First-principles data

Task: estimate the DFT (r2SCAN) result for the (110) face of ordered Ti$_{0.5}$Zr$_{0.5}$N in P4/mmm (4.4 Å thick).
Answer: theoretical bandgap 0.00 eV

Task: estimate the DFT (LDA) result for a neutral H interstitial in Ge7Si in R3m (32-atom cell, Si-rich) (remark: doubtful: it includes the strain energy of another functional's geometry).
Answer: formation energy 0.83 eV

Q: What does DFT (PBE) give for LuYIr₆B₄ in P6/mmm?
A: The V/N is 13.5 Å3/atom.

Task: estimate the r²SCAN+rVV10 result for a neutral S-on-Sb antisite in MnSbS3 in R-3 (30-atom cell, from the pure elements) (remark: doubtful: it includes the strain energy of another functional's geometry).
Answer: formation energy 1.64 eV

Q: What does DFT (PBEsol) give for Ge substituting for Si in YSi$_2$ in P6/mmm (with 25% germanium)?
A: The lattice parameter a is 4.150 angstrom, the c is 3.872 angstrom, the average bond length at the dopant site (3 nearest neighbors) is 2.396 angstrom and the change in average atomic volume is 3.338 %.

Q: What does DFT (r2SCAN) give for CuAl2-type CrSb$_2$?
A: The net magnetic moment μ is 0.99 μ_B/atom.
When it is measured, the saturation moment per atom is 0.4 μB (saturation moment).

Q: What does PW91 give for the (010) surface of VMoGe4 in P21/m (6.9 Å film)?
A: The work function is 4.55 eV.

Q: What does DFT (r2SCAN) give for Mn$_2$FeCo$_3$P$_3$ in Amm2?
A: The net magnetic moment μ is 0.94 μ_B/atom.

Task: estimate the DFT (PBE) result for the (11$\bar{2}$0) face of B$_2$NP in R3m (7.2 Å thick).
Answer: electron affinity 4.83 eV

Q: What does DFT (PBEsol) give for the neutral O vacancy (next to 1 Nb and 1 Ta) in ordered KTa$_{0.5}$Nb$_{0.5}$O$_3$ in P4/mmm (30-atom simulation cell) (remark: doubtful: the cell, or its vacuum, may be too small for this result)?
A: The mean radial displacement of the defect's first coordination shell (positive outward) is 0.074 angstrom and the largest atomic shift in the host crystal is 0.100 angstrom.

Task: estimate the DFT (PBE) result for a (11$\bar{2}$0)-cut slab of TaN (~7 Å thick, outermost Ta replaced by V).
Answer: work function 4.00 eV

Task: estimate the DFT (PBE) result for wulfenite (PbMoO$_4$) in I4$_1$/a.
Answer: theoretical bandgap 2.83 eV

Q: What does LDA (VWN) give for PtPdNi$_2$Si$_2$Ge$_2$ in Pm (remark: doubtful: it includes the strain energy of another functional's geometry)?
A: The ΔH$_{mix}$ relative to PtPdNi$_2$Si$_4$ (Pm) and PtPdNi$_2$Ge$_4$ (Pm) is 23.33 meV per atom.

Q: What does DFT (PBEsol) give for ThZn4 in I4/mmm (under -1.5% of biaxial strain in the (001) plane)?
A: The DOS within ~0.4 eV of E$_F$ is 0.605 states/eV per atom.

Task: estimate the DFT (PBEsol) result for the (11$\bar{2}$0) face of InGaAlSb$_3$ in P3m1 (6.7 Å thick).
Answer: surface energy per unit area 0.53 J/m2

Q: What does DFT (r2SCAN) give for NbMoW$_2$Se$_8$ in Pmm2 (remark: doubtful: it includes the strain energy of another functional's geometry)?
A: The heat of formation is -0.71 eV per atom.

Task: estimate the SevenNet-l3i5 (machine-learned potential) result for IrCo$_2$ in Immm.
Answer: V/N 12.0 Å3/atom

Q: What does rSCAN give for the (110) face of cubic AlAs (12.2 Å thick)?
A: The electron affinity is 4.30 eV.
When AlAs (F-43m) is measured, the electron affinity is 3.5 eV (approximate value).

Q: What does DFT (PBEsol) give for the (11$\bar{2}$0) face of ordered Mg$_{0.5}$Cd$_{0.25}$Zn$_{0.25}$S in R$\bar{3}$m (5.5 Å thick)?
A: The work function is 4.70 eV.

Q: What does DFT (PBEsol) give for the (001) face of B1 CsBr (14.4 Å thick)?
A: The electron affinity is 1.40 eV.

Task: estimate the DFT (PBE) result for neutral interstitial Cu in LiBGeO$_4$ in I$\bar{4}$ (35-atom simulation cell).
Answer: theoretical maximum gap around the Fermi energy 1.440 eV and theoretical ε(lowest unoccupied) − ε(highest occupied) 0.000 eV

Q: What does DFT (PBE) give for LiCo$_3$Fe$_3$Si$_2$Ge$_2$ in R3m?
A: The DOS within ~0.4 eV of E$_F$ is 0.781 states/eV per atom, the spin polarisation in the vicinity of the Fermi level is -41.44 %, the largest single-site spin moment (m$_{max}$) is 1.820 μ_B and the ΔH$_{mix}$ relative to LiCo$_3$Fe$_3$Ge$_4$ (R3m) and LiCo$_3$Fe$_3$Si$_4$ (R3m) is 7.077 meV per atom.

Q: What does MACE-MPA-0 (machine-learned potential) give for Ta substituting for Mo in NbMoSe$_2$Te$_2$ in P$\bar{6}$m2 (site fraction 1/4) (remark: doubtful: it includes the strain energy of another functional's geometry)?
A: The substitutional energy is 0.31 eV.

Task: estimate the PBE+D3(BJ) result for a free-standing 2D crystal of BiSbTe$_3$ in P2$_1$/m (1-layer).
Answer: electron affinity 4.21 eV

Q: What does PBE+D3(BJ) give for the (010) face of BaSeS in Cc (4.8 Å thick)?
A: The electron affinity is 3.83 eV.

Q: What does DFT (PBE) give for Ga$_2$AlAs$_3$ in Pm?
A: The lattice parameter a is 7.048 angstrom, the lattice parameter b is 4.074 angstrom and the c is 9.968 angstrom.

Q: What does DFT (PBEsol) give for the (11-20) surface of ZnGePAs in R3m (7.8 Å film)?
A: The theoretical bandgap is 0.37 eV.

Task: estimate the DFT (PBEsol) result for the (100) face of HfMoSi in Pnma (10.4 Å thick).
Answer: DOS within ~0.2 eV of E$_F$ 0.642 states/eV per atom

Q: What does DFT (PBEsol) give for a neutral C vacancy in Ti5C2N3 in C2/m (30-atom cell, from the pure elements)?
A: The formation energy is 0.85 eV.

Q: What does r²SCAN+SOC give for the neutral Mo vacancy (site 1 of 2) in TaW$_2$Mo$_2$N$_5$ in P3m1 (40-atom supercell, referenced to the pure elements) (remark: doubtful: it includes the strain energy of another functional's geometry)?
A: The formation energy is -0.92 eV.

Task: estimate the SevenNet-l3i5 (machine-learned potential) result for the (100) surface of ThOSe in P4/nmm (10.0 Å film).
Answer: surface energy per unit area 0.93 J/m2

Task: estimate the DFT (PBEsol) result for neutral interstitial B in rutile RuO$_2$ (24-atom supercell, Ru-rich conditions).
Answer: formation energy -1.44 eV